Simulation summary

trigonal NbCrMo<sub>2</sub>C<sub>2</sub>N<sub>2</sub> (space group P-3m1, No. 164); PBEsol; D(E) averaged from about 0.4 eV below to about 0.4 eV above E<sub>F</sub> 0.401 states/eV per atom
WFeIr6 (space group P4/mmm); HISS; average volume per atom 13.9 Å^3/atom
cubic CoAu<sub>7</sub> (space group Fm-3m, No. 225); HSE06 (remark: not the ground state); D(E) averaged from about 0.2 eV below to about 0.2 eV above E<sub>F</sub> 0.270 states/eV per atom; electron spin polarization in an energy window around E<sub>F</sub> 0.03 %; largest on-site spin moment 2.112 μB
C7BrF4N (space group Pna21), at 4 GPa; r2SCAN+D3(BJ)+SOC; theoretical E<sub>gap</sub> 3.07 eV
orthorhombic Ca<sub>2</sub>CdAsSb (space group Cmc2<sub>1</sub>, No. 36); PBEsol; volumetric mass density 4.784 g/cm3; mean nearest-neighbour distance 2.825 angstrom; length of lattice vector a 4.419 angstrom; length of lattice vector b 16.32 angstrom; lattice parameter c 7.496 angstrom; mean first-shell distance at the Ca site 3.260 angstrom
tetrataenite (NiFe); HISS; magnetic moment per atom 1.85 μB/atom; vs measured: Fe0.5Ni0.5 (alloy, Fm-3m): saturation moment per atom = 1.69 μB (experimental value quoted from Swartzendruber et al.)
tetragonal Hf<sub>2</sub>Ge (space group I4/mcm, No. 140), ε = +3% along [110], all other strain components zero; r2SCAN+D3(BJ)+SOC; D(E) averaged from about 0.2 eV below to about 0.2 eV above E<sub>F</sub> 0.379 states/eV per atom; uniaxial tensile stress (negative in compression) 7.256 GPa
RhBO3 (space group R-3c); PET-OMat-S (machine-learned potential); average volume per atom 9.2 Å^3/atom